Calculations on the (101) surface of MgGa2Te4 (I-4) with DFT-r2SCAN (remark: may be polar) yield a surface energy of 0.4 J/m2.
Calculations on tetragonal Ti$_{4}$TaN$_{5}$ (I4/m) with DFT-r2SCAN yield a formation energy of -1.8 eV/atom.
With HSE06+D3, we obtain for orthorhombic Li$_{2}$SnSeS$_{2}$ (Cmc2$_{1}$) a calculated least direct gap of 3.28 eV, a density of 3.49 g/cm³ and an energy above competing phases of 33 meV/atom.
With DFT-r2SCAN, we obtain for Pr2Pd3Ge5 (Ibam) a formation energy of -0.8 eV/atom.
Calculations on Sn3WO6 (C2/c) with r²SCAN+rVV10 yield a density of 6.50 g/cm³, an energy above competing phases of 35 meV/atom and a cohesive energy of 5.39 eV/atom.
With DFT-r2SCAN, we obtain for a rhombohedral Mg$_{2}$CoZn$_{3}$(11$\bar{2}$3) slab (R$\bar{3}$m) a surface energy of 1.3 J/m2.
With MPB, on r²SCAN with the gap of HSE06, we obtain for Sc2(CN2)3 (R-3c) a shortest wavelength at which a waveguide's dispersion is anomalous of 733 nm.
With r²SCAN, from the optical spectrum, we obtain for cubic V$_{7}$W (Im$\bar{3}$m) a plasma energy of the free electrons of 5.86 eV.
With r²SCAN+rVV10, we obtain for B3 magnesium sulfide a net magnetic moment of 0.0 μB/atom.
Calculations on trigonal PbNb$_{6}$Te$_{8}$ (P$\bar{3}$) with DFT-r2SCAN yield a net magnetic moment of 0.0 μB/atom.
With DFT-r2SCAN, we obtain for cubic Bi$_{4}$Ir$_{6}$O$_{19}$ (I23) a bulk modulus of 116 GPa.
With DFT-r2SCAN, we obtain for Sr2NiSi (R3m) a bulk modulus of 24 GPa.
Calculations on rhombohedral RbY$_{3}$S$_{4}$ (R$\bar{3}$m) (spin-orbit: if heavy) with DFT-r2SCAN yield a phonon-limited resistivity at 300 K along the best direction of 59.20 μΩ cm, a ratio of the highest to the lowest resistivity by direction of 8.80, a phonon-limited resistivity at 77 K by Ziman's formula in r2SCAN, with any correction for spin-orbit coupling of 14.99 μΩ cm, a rise of the phonon-limited resistivity with temperature at 300 K in r2SCAN, with any correction for spin-orbit coupling of 0.356 % per K, a Drude lifetime of the electrons at 300 K in r2SCAN, with any correction for spin-orbit coupling of 5.2 fs and a plasma energy in r2SCAN, with any correction for spin-orbit coupling of 3.36 eV.
With DFT-r2SCAN, we obtain for tetragonal Mn$_{3}$Co$_{4}$Al (P4/mmm) a formation energy of -0.2 eV/atom.
Calculations on chalcopyrite-type CuPN$_{2}$ with TASK yield a calculated excess of the least direct gap over the band gap in TASK of 0.23 eV.
With DD-r²SCANH, we obtain for monoclinic NdScI$_{3}$ (C2/m) (remark: 4f levels left out) a calculated band gap of 1.0 eV.
With r²SCAN+U, we obtain for monoclinic BaV$_{10}$O$_{17}$ (C2/c) a volume of 11 Å³/atom.
With r²SCAN with independent particles and HSE06's gap, we obtain for monoclinic SiPN$_{3}$ (P2$_{1}$) a Abbe number of 48.4, a spread of the onset of absorption between polarisations of 0.39 eV, an electronic permittivity by independent particles of 3.76, a limiting solar efficiency of a film 500 nm thick of 0.0 % and an absorption coefficient at 589 nm of 0.00 per μm.
With DFT-HSE06, we obtain for monoclinic Zn$_{3}$SbBr$_{3}$ (Pm) a calculated band gap of 1.6 eV.
In the lab, CuGaSiSe4 (tetragonal) shows a density of 4.71 g/cm³ (calculated from X-ray cell). Calculations on tetragonal CuGaSiSe$_{4}$ (I$\bar{4}$) with DFT-HSE06 yield a calculated least direct gap of 2.60 eV, a calculated band gap with spin-orbit coupling of 2.52 eV, a density of 4.92 g/cm³ and an energy above competing phases of 23 meV/atom.
With DFT-r2SCAN, we obtain for YNiGa4 (Cmcm) a phonon-limited resistivity at 300 K along the best direction in r2SCAN, with any correction for spin-orbit coupling of 16.06 μΩ cm.
Calculations on trigonal CdMn$_{2}$Cl$_{6}$ (P$\bar{3}$1m) with r²SCAN+DMFT at 600 K with no U on the anions yield a photon energy at which an insulator's absorption reaches 5 per μm by DMFT of 5.5 eV, a solar absorptance of an insulator's 200 nm film by DMFT of 0.00 %, an absorption coefficient at 633 nm by DMFT of 0.0 per μm, a reflectance at 633 nm by DMFT of 9 % and a gap of the paramagnet in DMFT's optics of 3.6 eV.
With Boltzmann equation in r²SCAN, we obtain for monoclinic Sc$_{2}$Se$_{2}$S (C2/m) a share of the lattice thermal conductivity that is tunnelling between modes at 300 K by the Boltzmann equation in r2SCAN of 4.98 %, a ratio of the best direction's lattice thermal conductivity to the worst's at 300 K by the Boltzmann equation in r2SCAN of 1.16, a lattice thermal conductivity in its worst direction at 300 K by the Boltzmann equation in r2SCAN of 3.91 W/(m K), a mean width of the phonons, as a share of their frequency, at 300 K by the Boltzmann equation in r2SCAN of 1.54 %, a mean lattice thermal conductivity at 300 K by the Boltzmann equation in r2SCAN of 4.27 W/(m K) and a mean lattice thermal conductivity in r2SCAN at 300 K in grains of 50 nm of 2.5 W/(m K).
With DFT-r2SCAN, we obtain for monoclinic ordered Mg$_{0.25}$Zn$_{0.75}$O (Cm) a volume of 12 Å³/atom.
Calculations on jimboite (manganese orthoborate) with DFT-r2SCAN yield a largest atomic moment of 4.20 μB, a magnetisation of 0.00 T and a lead of parallel spins over the best other order of -35 meV per magnetic atom.
Calculations on Zr3SnO8 (P-43m) with r²SCAN+rVV10 yield a shear modulus of 48 GPa and a Young's modulus of 136 GPa.
With r²SCAN+rVV10, we obtain for the (10-12) surface of SrGa12O19 (P63/mmc) an ionization energy of 5.3 eV.
With the Bethe-Salpeter equation for an X-ray absorption spectrum (on r²SCAN's bands), we obtain for orthorhombic Ta$_{3}$O$_{7}$F (Cmmm) (remark: at one of O's 3 sites) a cross-section at the first peak of the O K edge by the Bethe-Salpeter equation of 1.17 Mb.
Experimentally, RbLiO (Pnma) has a volume of 17.11 Å³/atom (diffraction). Calculations on orthorhombic RbLiO (Pnma) with DFT-r2SCAN yield a volume of 17 Å³/atom.
With DFT-r2SCAN, we obtain for a tetragonal Zr$_{4}$NiCu(112) slab (I422) (ISPIN = 1) a surface energy of 1.9 J/m2.
Calculations on the (110) surface of ScAg2 (I4/mmm) with PET-MAD, on structures that it relaxed and DFT didn't (remark: on (110), O next to Sc, H to Ag and Sc) yield a barrier to splitting adsorbed H2O by a learned potential, which relaxed the structures of 0.58 eV, a transition-state energy for splitting H2O by a learned potential, which relaxed the structures of -0.52 eV and an energy of H2O's fragments side by side by a learned potential, which relaxed the structures of -1.76 eV.
Calculations on the (11-20) surface of Li7Cu2N3 (R-3m) with r²SCAN+rVV10 yield a surface energy of 0.7 J/m2.